Calculated properties

Within SevenNet-0 (machine-learned potential), ordered InP0.5As0.5 (P3m1) is found to have an elastic constant C44 of 20.10 GPa, a Poisson's ratio (Hill average) of 0.306, a Vickers hardness (empirical estimate) of 3.366 GPa, a longitudinal speed of sound in a polycrystal of 3.994 km/s, a transverse speed of sound in a polycrystal of 2.112 km/s and an elastic Debye temperature of 231.8 K.
Within PBE+D3(BJ), hexagonal GaTe (P63/mmc) is found to have a shear modulus (Hill average) of 17.36 GPa, a Young's modulus (Hill average) of 42.92 GPa, an elastic constant C11 of 72.88 GPa, an elastic constant C12 of 19.91 GPa, an elastic constant C13 of 10.16 GPa and an elastic constant C33 of 35.72 GPa.
ordered Ge0.625Si0.375 (R3m) (uniaxially strained by +2.25% along [0001], zero transverse strain) was studied in GFN1-xTB (tight binding), where its energy relative to the unstrained cell equals 4.757 meV/atom and its uniaxial stress, positive in tension equals 2.814 GPa.
Within PET-OMAD-S+D3(BJ) (machine-learned potential), InHF2 (P4/mmm) ((001)-plane biaxial strain: -0.8%) is found to have an energy relative to the unstrained cell of 1.720 meV/atom and a mean in-plane stress, positive in tension of -2.170 GPa.
CrNbO4 (I-4m2) ((001)-plane biaxial strain: +2%) was studied in PET-OMat-S (machine-learned potential), where its volume equals 12.9 Å³/atom.
NbSnBi (Cc) was studied in SCAN, where its density of states within about 0.4 eV of the Fermi level equals 0.403 states/eV per atom.
ordered Zr0.5Ti0.5Si (Pmc2_1) (-1% uniaxial deformation along [001]) was studied in PBE, where its theoretical band gap equals 0.00 eV.
Ba2ZrSnO6 (P4/mmm) (+2.4% biaxial strain in the (110) plane) was studied in PBEsol, where its theoretical smallest direct gap equals 3.227 eV. As measured, unstrained BaZr0.5Sn0.5O3 (alloy, Pm-3m) has a band gap of 4.2 eV (UV-vis diffuse reflectance at room temperature).